Simulation summary

AgInC4P2N2 (Cmm2) was studied in PET-OMAD-S (machine-learned potential), where its atomic volume equals 30.0 Å³ per atom.

ZrSn2 (Cmcm) was studied in LDA, where its atomic volume equals 22.1 Å³ per atom.

CuWTi₂ (Fm3̄m) was studied in PET-OMat-S (machine-learned potential), where its atomic volume equals 15.2 Å³ per atom.

Within HSE06, MoSi2-type AlCr₂ ((110)-plane biaxial strain: +1.6%) is found to have an atomic volume of 12.5 Å³ per atom.

SrAg2S2 (P-3m1) was studied in HSE06, where its atomic volume equals 22.4 Å³ per atom.

Si5Sn (I-4m2) was studied in PBEsol, where its atomic volume equals 22.1 Å³ per atom.

orthorhombic WP₂ ((001)-plane biaxial strain: -1%) was studied in r2SCAN+SOC, where its atomic volume equals 14.6 Å³ per atom. Measurements on unstrained WP2 (Cmc21) find a volume of 14.64 Å³/atom (diffraction).

Within LDA, In₃Te₄ (R3̄m) is found to have an atomic volume of 29.5 Å³ per atom.

Pt₂Mo₃Ta₃ (R32) was studied in HSE06, where its atomic volume equals 16.2 Å³ per atom.

InPdTi₄C₂ (P6̄m2) was studied in PBEsol, where its atomic volume equals 13.7 Å³ per atom.

spinel CdGa2O4 (Fd-3m) was studied in MS1, where its atomic volume equals 11.7 Å³ per atom.

Ga₂InP₃ (I4̄m2) ((001)-plane biaxial strain: +1.2%) was studied in r²SCAN, where its atomic volume equals 22.2 Å³ per atom.

Within PBEsol, SnPd₂Cu (Fm3̄m) is found to have an atomic volume of 15.1 Å³ per atom.

Within r2SCAN+D3(BJ), CdSr₂Cl₆ (P3̄1m) (external pressure of 1.5 GPa) is found to have an atomic volume of 27.5 Å³ per atom.

Within MACE-MPA-0 (machine-learned potential), AlScYN₃ (C2/m) is found to have an atomic volume of 11.6 Å³ per atom.

Within r²SCAN, RbCs₃As₄H₄ (P1) (external pressure of 1 GPa) is found to have an atomic volume of 26.5 Å³ per atom.

Within r2SCAN+D3(BJ), ZnSc₂O₄ (R3m) (external pressure of 12 GPa) is found to have an atomic volume of 11.4 Å³ per atom.

Al₂CaSrSi₂O₈F₂ (C2) ((010)-plane biaxial strain: -2.25%) was studied in PET-OMAD-S (machine-learned potential), where its atomic volume equals 10.7 Å³ per atom.

Within SCAN, Sn (Fmmm) is found to have an atomic volume of 27.1 Å³ per atom. Experiment gives Sn (I41/amd) a volume of 27.05 Å³/atom (diffraction).

Within rev-vdW-DF2, TeBiBr (P3m1) is found to have an atomic volume of 35.0 Å³ per atom.

Within rVV10, LuFClI (R3m) is found to have an atomic volume of 24.0 Å³ per atom.

Within r²SCAN, AuPd₄Cr (Pmmm) is found to have an atomic volume of 15.3 Å³ per atom.

Ti4AuZnC2 (P-6m2) was studied in r²SCAN, where its atomic volume equals 13.8 Å³ per atom.

Within optB88-vdW, VNbSc₂Si₂ (P4̄m2) (remark: doubtful) is found to have an atomic volume of 17.5 Å³ per atom.